According to r2SCAN+rVV10, KLi2As [Pmmn] has a formation energy per atom of -0.71 eV/atom.
According to r2SCANh, tetragonal lithium thioantimonate [I-42m, #121] has a calculated smallest direct band-gap energy E_g,dir of 3.40 eV, a calculated E_g (with SOC) of 3.33 eV, a calculated density of 2.59 g/cm^3 and an E_hull (compound itself excluded from the hull) of 5 meV atom⁻¹.
According to HSE06, rhombohedral CoNiO6Pt2 [R3, #146] has a largest local moment of 2.58 μB, a saturation magnetization of 0.00 T and an E(lowest non-FM order) − E(FM) of -3 meV per magnetic atom.
At the HSEsol level, KGeO(PO4) [Pna21] shows a cell volume per atom of 12.3 Å³ per atom. When it is measured, the volume is 12.42 Å³/atom (diffraction).